First-principles data

C2CoNi4RuZn2 in I4/mmm was studied in DFT-HSE06, where its bulk elastic modulus equals 226 GPa.
PbSiC2 in R3m was studied in MACE-MPA-0 (machine-learned potential) (remark: doubtful: it includes the strain energy of another functional's geometry), where its ΔE_f equals 0.8 eV per atom.
In5Lu4Sc in P4/mmm was studied in PET-OMat-S (machine-learned potential) (remark: doubtful: it relaxed to a cell whose proportions differ from the given one's by over 8%), where its ΔE_f equals -0.4 eV per atom.
Pt3Se8Ta in C2/m (uniaxial strain ε = +0.8% along [001]) was studied in HSE06+D3(BJ), where its atomic volume equals 20 Å³ per atom.
2H-AgAlO2 (-1.2% isotropic strain within the (11-20) plane) was studied in PET-OMAD-S (machine-learned potential), where its atomic volume equals 11 Å³ per atom. As measured, unstrained AgAlO2 (P63/mmc) has a volume of 11.09 Å³/atom (diffraction).
C6Ge3Ta2Ti in P3m1 was studied in DFT-r2SCAN, where its lattice parameter along the a axis equals 3.289 Å, its unit-cell edge length c equals 16.58 Å, its calculated density equals 7.482 g/cm^3 and its average nearest-neighbor distance ⟨d_NN⟩ equals 2.014 Å.
BaCo4P8Sr in P4/mmm (+3% isotropic strain within the (001) plane) was studied in DFT (LDA), where its theoretical VBM–CBM gap equals 0.0 eV.
Ga2STe in P4/mmm was studied in DFT-PBEsol, where its atomic volume equals 21 Å³ per atom.